HfO₄V (space group P4̄m2, #115) / HSEsol / max. atomic spin moment m_s 1.028 μB
CrCuO₂ (space group C2/m, #12), +1% (001) biaxial strain, out-of-plane dimension fixed / PBEsol / max. atomic spin moment m_s 2.689 μB / elastic strain energy 1.549 meV/atom / mean in-plane stress σ_∥ (positive = tensile) 2.796 GPa [experimental value: CrCuO2 (R-3m): ordered moment 2.8 μB (for Cr, give or take 0.2, the largest moment of an elliptical helix, at 5 K, by neutron diffraction, on a single crystal)]
NiO₆PdPt₂ (space group Cmmm, #65) / r2SCAN / max. atomic spin moment m_s 1.690 μB
C₂FeO₆Zn (space group R3̄, #148) / PBE / max. atomic spin moment m_s 3.409 μB
Ga₂O₇V₂ (space group Fd3̄m, #227) / PBE+U / max. atomic spin moment m_s 0.950 μB
SnTe₄V (space group P3m1, #156), ferromagnetic / HSE06 / max. atomic spin moment m_s 2.151 μB
As₆BaNi₂Pt₂ (space group C2/c, #15) / PBE / max. atomic spin moment m_s 0.000 μB
Mn₃Sn (space group P6₃/mmc, #194), ferromagnetic / PBEsol / max. atomic spin moment m_s 1.635 μB [experimental value: Mn3Sn (P63/mmc): ordered moment 3 μB (for Mn, by neutron diffraction)]